1. HfTa3Si2 [Fmm2]: PET-OMat-S (machine-learned potential) bulk modulus 187 GPa
2. O3 Pb1 Si1 [#221]: AFQMC bulk modulus 231 GPa; vs experiment: O3 Pb1 Si1 (P2/c): bulk modulus 52 GPa (synchrotron X-ray diffraction in a diamond anvil cell with helium)
3. NiP2 (nickel phosphide) [#58]: DFT (r2SCAN) bulk modulus 153 GPa
4. Cd2Hg2ZnS5 (cadmium mercury zinc sulfide) [#160]: Stillinger-Weber (force field) bulk modulus 72 GPa
5. MgCu2SnTe4 (magnesium copper tin telluride) [#82]: DFT (PBEsol) bulk modulus 49 GPa
6. C1 Ge3 Pb2 [#8]: PET-OMAD-S (machine-learned potential) bulk modulus 57 GPa
7. C4 Ca2 N4 S1 Se3 [#1]: DFT (PBEsol) bulk modulus 30 GPa
8. ScRh2PtB (scandium rhodium platinum boride) [#123]: hybrid DFT (HSE06) bulk modulus 218 GPa
9. WNb2C2Si [P63/mmc]: PET-OMat-S (machine-learned potential) bulk modulus 228 GPa
10. La3AlO [Pm-3m]: DFT (r2SCAN) bulk modulus 71 GPa
11. Na1 O1 Sb1 Sr2 [#123]: MACE-MPA-0 (machine-learned potential) bulk modulus 44 GPa
12. Al1 Cd1 Ga1 Na2 Te8 Zn3 [#1]: MACE-MPA-0 (machine-learned potential) bulk modulus 30 GPa